DFT results

With r²SCAN+U, we obtain for HfLi2NiO4 (P4122) a volume of 10 Å³ per atom.
Calculations on NaSb2Sn2 (C2/m) with r²SCAN yield a volume of 31 Å³ per atom.
Calculations on Ge3Ir3Sr2 (P63/mcm) with r²SCAN+rVV10 yield a volume of 24 Å³ per atom.
With r²SCAN+U+rVV10, we obtain for AsFeO4 (P-1) a volume of 13 Å³ per atom. Measurements on AsFeO4 (P21/c) find a volume of 12.36 Å³/atom (diffraction).
With PBEsol, we obtain for Pt5ScSi (P4/mmm) a volume of 15 Å³ per atom.
With r²SCAN+rVV10, we obtain for Heusler Ru2HfSn (Fm-3m) a volume of 16 Å³ per atom.
Calculations on N4TaZr3 (Cmmm) with r²SCAN yield a volume of 12 Å³ per atom.
With r²SCAN+rVV10, we obtain for BiCa3I3 (Pmmm) a volume of 37 Å³ per atom.